crystal	symmetry	case	theory	result	lab value
rhombohedral scandia	R-3c, no. 167	(0001) surface, film thickness 7.1 Å	MACE-MPA-0 (machine-learned potential)	surface energy γ 1.2 J m-2	-
thortveitite-type yttrium pyrosilicate	-	-	PBE0@PBE	computed widest band gap in the vicinity of the Fermi level 7.482 eV; computed gap between the highest occupied and lowest unoccupied levels 7.482 eV	-
monoclinic Pt3PdSi4	Pm, no. 6	neutral vacancy on the Pd sublattice (V_Pd), vs. pure elements, 32 atoms/cell	DFT-PBEsol	defect formation enthalpy ΔHf 1.8 eV	-
orthorhombic Na4SeSO8	F222, no. 22	-	DFT-PBE	volumetric mass density 2.818 g/cm3; nearest-neighbor distance averaged over all atoms 1.811 Å; lattice parameter along the a axis 6.083 Å; b 10.16 Å; unit-cell edge length c 12.63 Å; average bond length from S to its 4 closest atoms 1.499 Å	-
rock-salt titanium nitride	Fm-3m, no. 225	neutral O in an interstitial position (O_i), 32-atom supercell, N-rich conditions	MACE-MPA-0 (machine-learned potential)	defect formation enthalpy ΔHf 1.7 eV	-
rhombohedral ordered In0.25Ga0.25Al0.5Sb	R3m, no. 160	-	DFT-PBEsol	lattice parameter along the a axis 4.414 Å; unit-cell edge length c 43.26 Å; volumetric mass density 4.952 g/cm3; nearest-neighbor distance averaged over all atoms 2.678 Å; minimum interatomic distance 2.655 Å	-
rhombohedral ordered LiTa0.25Nb0.75O3	R3, no. 146	-	MACE-MPA-0 (machine-learned potential)	isotropic aggregate VS 3.332 km/s; Debye temperature from elastic constants 495.0 K	-
cubic LaIn3	Pm-3m, no. 221	Ba-for-La substitution (Ba_La), on 1 of 8 sublattice sites	PET-MAD-S 1.6 (machine-learned potential)	substitution energy E_sub 1.2 eV	-
NiCu	C2/m	(100) surface, 13.6 Å film	DFT-PBEsol	work function 4.6 eV	-
hexagonal close-packed titanium	-	-	PET-OMat-S (machine-learned potential)	volume 17 Å3/atom	volume = 17.64 Å³/atom (diffraction)
trigonal Nb2CN	P3m1, no. 156	(11-20) surface, film thickness 8.1 Å	DFT-PBEsol	work function 3.9 eV	-
monoclinic Hf2TiVO8	P2/m, no. 10	neutral vanadium on the Hf site, 24-site supercell	hybrid DFT (HSE06)	computed gap between the highest occupied and lowest unoccupied levels 2.613 eV; net spin magnetisation per cell 3 μB; highest spin moment of any atom 1.034 μB	-